Q: What does PBE give for a (110) slab of stishovite (silica) in P4$_2$/mnm (9.0 Å film)?
A: The calculated bandgap is 3.5 eV.
As measured, bulk SiO2 (P42/mnm) has an optical gap of 8.75 eV (single crystal, 290 K, optical absorption threshold).

Task: estimate the r2SCAN result for the (001) surface of rock-salt PbTe in Fm-3m (9.6 Å film).
Answer: calculated bandgap 1.0 eV
When bulk PbTe (rock salt, Fm-3m) is measured, the band gap is 0.31 eV (300 K).

Task: estimate the PBE result for SnGe3 in Cc.
Answer: average DOS within approximately ±0.4 eV of the Fermi level 0.225 states/eV per atom

Q: What does PBE give for the (11-20) surface of CoAgAl4 in R-3m (4.1 Å film)?
A: The surface energy γ is 1.2 J/m^2.